- Al3B5N8 (Pm, no. 6), at p = 1 GPa: PBE+D3(BJ) maximum distance from N to its first-shell neighbors 1.593 Å, ΔV/V -2.679 %
- tetragonal perovskite NbKO3, biaxially strained by -2.4% in the (001) plane: PBE+D3(BJ) (remark: doubtful: it relaxed to a cell whose proportions differ from the given one's by over 8%) ΔE vs. the undeformed cell 15.40 meV per atom, avg. in-plane stress (+ = tension) -7.017 GPa
- GeSi5N8 (I-4, no. 82), biaxially strained by -3% in the (001) plane: GGA-PBE calculated band gap Eg 3.70 eV
- MoWSe4 (P-6m2, no. 187), biaxially strained by -1% in the (0001) plane: rev-vdW-DF2 lowest Γ-point phonon frequency excluding acoustic modes (imaginary reported as negative) 24.44 cm^-1
- GaInAsSb (P3m1, no. 156): PBEsol+D3(BJ) electronic density of states near the Fermi level (within about 0.2 eV) 0.111 states/eV per atom
- GaBNP (P-6m2, no. 187): PBE+D3(BJ) unit-cell edge length a 3.202 Å, lattice parameter c 6.682 Å, crystallographic density Dx 3.514 g/cc, mean distance to the closest neighbouring atom 1.848 Å
- Nb (Im-3m): GGA-PBE electronic density of states near the Fermi level (within about 0.2 eV) 1.555 states/eV per atom, mean magnitude of the group velocity on the Fermi surface 5.493 10⁵ m/s
- Al3GaN4 (Pm, no. 6), biaxially strained by +2% in the (010) plane: GW (G0W0 from PBE) calculated band gap Eg 4.76 eV; vs experiment: Al0.75Ga0.25N (alloy, wurtzite, P63mc): band gap 5.25 eV (film, 300 K, deep-UV photoluminescence)